r²SCAN+D3(BJ) predicts that gray selenium (remark: doubtful: it relaxed to a cell whose proportions differ from the given one's by over 8%) has a volume of 27 Å^3/atom. In experiments on it, the volume is 26.10 Å³/atom (diffraction).